First-principles data

Ag₄BaSb₂ [P4₂/mnm], (100) slab, 4.2 Å slab by r²SCAN+SOC -> density of states within about 0.2 eV of the Fermi level 0.251 states/eV per atom
CuBaAs [I4₁md] by PET-OMat-S+D3(BJ) (machine-learned potential) -> elastic constant C44 33.00 GPa, Poisson's ratio (Hill average) 0.250, longitudinal speed of sound in a polycrystal 3.982 km/s, transverse speed of sound in a polycrystal 2.300 km/s, elastic Debye temperature 262.3 K
Cu₂Ni₃Co [P3m1], (112̄0) slab, 3.7 Å slab by PBEsol -> surface energy 2.49 J/m²
Sc4Ru2ZnGa [R-3m], Sn substituting for Zn, 1 in 4 by r2SCAN -> substitution energy -0.18 eV
SnWTaHf [Pm] by BLYP -> density of states within about 0.4 eV of the Fermi level 0.633 states/eV per atom
hexagonal CoMnGe by r2SCAN -> lattice constant a 4.067 Å, lattice constant c 5.334 Å [experimental value: a = 4.067, c = 5.284 Å (neutron diffraction)]
Fe₃Ti₂Sc [P4/mmm] by r²SCAN+rVV10 -> density of states within about 0.4 eV of the Fermi level 0.687 states/eV per atom
Al₄Sc₄SO₁₁ [P1], long dopant–dopant distance by HSE06 -> lattice constant a 7.416 Å, lattice constant b 7.294 Å, lattice constant c 7.394 Å, shortest distance between the two S atoms 4.426 Å